RbAlSbH (No. 160); PET-MAD-S 1.6 (machine-learned potential); VRH shear modulus G: 17.40 GPa; Hill Young's modulus E_H: 43.19 GPa; single-crystal elastic constant C11: 60.75 GPa; single-crystal elastic constant C12: 20.97 GPa; single-crystal elastic constant C13: 11.14 GPa; single-crystal elastic constant C33: 46.73 GPa
Sc2SnSb (No. 166); HISS; elastic Debye temperature θ_D: 235.6 K
K2LaAgI6 (No. 164); vdW-DF3-opt1; electron effective mass: 0.52 m_e
K5H4F (No. 166), shear strain of +1.2% between the [0001] and [11-20] directions; SevenNet-0 (machine-learned potential); softest optical mode frequency at q = 0 (negative if unstable): 46.56 1/cm
Cs3RbAu2P2 (No. 6), +1.5% (001) biaxial strain; r²SCAN; maximum first-shell bond length around phosphorus: 2.401 Å
β-SrCN2 (No. 166), pressurized to 8 GPa; TPSS; electron effective mass: 0.57 m_e
hcp Hf (P63/mmc); r²SCAN; bulk resistivity at room temperature: 27.2 μΩ-cm; vs measured: resistivity 35.1 μΩ cm (hcp, 293 K)
orthorhombic PtSi (Pnma), +2% uniaxial strain along [001], other dimensions held; r²SCAN; average nearest-neighbor distance: 2.421 Å; distance from silicon to the closest atom in its first coordination shell: 2.421 Å; maximum first-shell bond length around silicon: 2.878 Å
In3AlAs4 (Amm2); PET-OMat-S+D3(BJ) (machine-learned potential); κ_l,avg (300 K): 12.98 W/(m·K); average lattice thermal conductivity of the isotopically pure crystal at 300 K: 12.99 W/(m·K)
Pb5Te3SSe (Cm); HSE06; average nearest-neighbor distance at the 6-coordinate Pb site: 3.184 Å
CuInSe2 (No. 115); HSE06; calculated band-gap energy: 0.69 eV; vs measured: CuInSe2 (chalcopyrite, I-42d): band gap 1.0 eV (direct)
Cs2H2FBr3 (Fmm2), on the lattice of Cs2H2FCl3; optB88-vdW; softest optical mode frequency at q = 0 (negative if unstable): -36.15 1/cm
Pd2CuAgSn8 (No. 139); WC (remark: doubtful: it includes the strain energy of another functional's geometry); mixing enthalpy with respect to P4/mmm PdAgSn4 and P4/mmm PdCuSn4: 0.468 meV per atom
PtIn2 (No. 225), uniaxial strain ε = +0.75% along [110]; WC; softest optical mode frequency at q = 0 (negative if unstable): 130.3 1/cm
LaAlGe2 (No. 164); LDA; DOS within ~0.2 eV of E_F: 0.373 states/eV per atom
VZrCrRu (No. 99), with the lattice vectors of TaZrCrRu; r²SCAN (remark: doubtful; without LO-TO splitting); maximum zone-center phonon frequency (no LO-TO splitting): 241 1/cm
ordered Ga0.4Al0.6Sb (No. 160); PBEsol (remark: without LO-TO splitting); maximum zone-center phonon frequency (no LO-TO splitting): 324 1/cm
YScAl2N4 (No. 160), -2.4% (10-10) biaxial strain; r²SCAN; a-axis length: 3.132 Å; c-axis length: 29.71 Å; density: 4.920 g cm⁻³; average nearest-neighbor distance: 2.123 Å; distance from aluminum to the closest atom in its first coordination shell: 2.056 Å; maximum first-shell bond length around aluminum: 2.194 Å
MoMn4 (I4/m); PBEsol; polycrystalline shear wave velocity: 3.131 km/s; elastic Debye temperature θ_D: 462.3 K
CoAlGe (No. 129); r²SCAN; a-axis length: 3.924 Å; c-axis length: 5.479 Å; density: 6.240 g cm⁻³; average nearest-neighbor distance: 2.450 Å; mean Ge–neighbor distance (10 nearest neighbors): 2.634 Å
ZnAg2TiS4 (I-4); MACE-MPA-0 (machine-learned potential); compression modulus: 53 GPa
Cd4Bi6O13 (No. 38), with the lattice vectors of Ca4Bi6O13; PBEsol (remark: without LO-TO splitting); maximum zone-center phonon frequency (no LO-TO splitting): 630 1/cm
VGe2W3 (No. 123); rev-vdW-DF2; DOS within ~0.2 eV of E_F: 0.614 states/eV per atom
YScIn2N4 (No. 119), +3% (001) biaxial strain; B1WC; calculated direct band gap: 2.394 eV
KMg4Sb3 (No. 166); optB88-vdW (remark: doubtful); electron effective mass: 0.30 m_e
Li5PS (P4/mmm); PBEsol (remark: without LO-TO splitting); maximum zone-center phonon frequency (no LO-TO splitting): 483 1/cm
Zn4Sn3GeN8 (No. 1), pressurized to 10 GPa; HSE06; calculated direct band gap: 1.992 eV
Ti2NbPd (No. 225); PBEsol; formation energy from the elements: -0.30 eV atom⁻¹
gamma-Si3N4, shear strain of +1.8% between the [001] and [110] directions; MACE-MPA-0 (machine-learned potential); E_strain: 2.987 meV per atom; τ_shear: 6.242 GPa
ZrSSe (No. 156); rev-vdW-DF2; average volume per atom: 23.9 Å^3/atom
double perovskite Ba2ScSbO6, with the lattice vectors of Ba2GaSbO6; r²SCAN; calculated band-gap energy: 4.76 eV; vs measured: unstrained Ba2ScSbO6 (Fm-3m): band gap 4.2 eV (powder, diffuse reflectance)
kesterite Li2CuPS4; PBEsol; formation energy from the elements: -0.76 eV atom⁻¹